DFT results

| compound | symmetry | case | method | remark | result | expt. |
|---|---|---|---|---|---|---|
| calcium metavanadate | C2/m | (110) slab, film 10.4 angstroms in thickness | PET-MAD-S 1.6 (machine-learned potential) | - | surface energy 0.55 J/m^2 | - |
| wurtzite aluminum antimonide | - | - | PBE0@PBE | - | calculated direct band gap 2.258 eV | AlSb (F-43m): smallest direct gap 2.22 eV |
| Ga2AlP2As | Cm | (010) surface, 3.9 Å film | PET-MAD-S 1.6 (machine-learned potential) | - | surface energy 0.69 J/m^2 | - |
| Pb₄S₃Se | R-3m | P_S (site 2 of 2), 1 of 12 replaced | DFT (PBE) | - | a-axis length 4.265 Å; c 42.04 Å; average bond length at the dopant site (6 nearest neighbors) 2.936 Å; lattice volume change on a per-atom basis -0.797 % | - |
| GaAlB₂P₄ | P-42m | - | DFT (PBE) | - | V/N 16.0 Å³ per atom | - |
| silver thioarsenite | R3c | neutral V_Ag, vs. pure elements, 28 atoms/cell | DFT (PBE) | doubtful: it includes the strain energy of another functional's geometry | E_form -0.05 eV | - |
| MoWTe₄ | Cm | - | DFT (PBEsol) | - | calculated VBM–CBM gap 0.68 eV | - |
| tantala | Cmmm | (010) slab, film 6.5 angstroms in thickness | HSE06@PBE | - | ionization potential 6.83 eV | - |